compound & symmetry & system & functional & remark & result & measured \\
\hline
GeSe (germanium selenide) & - & ultrathin sheet & DFT-LDA & doubtful & mean electron mass 0.12 m_e & - \\
CdZnTe2 & P3m1 & -2% uniaxial strain along [11-20] & HSE06@PBE & - & calculated band gap 1.29 eV & - \\
Ga$_{2}$S$_{3}$ (gallium(III) sulfide) & R$\bar{3}$c & +3.6% (0001) biaxial strain & DFT (PBE) & without LO-TO splitting & top optical phonon 318 cm-1 & unstrained Ga2S3 (Cc): highest zone-centre phonon = 411 cm⁻¹ (powder, infrared spectroscopy) \\
MnAg$_{3}$Li$_{5}$O$_{6}$ & Cc & - & r2SCAN meta-GGA & - & net moment 0.20 μB/atom & - \\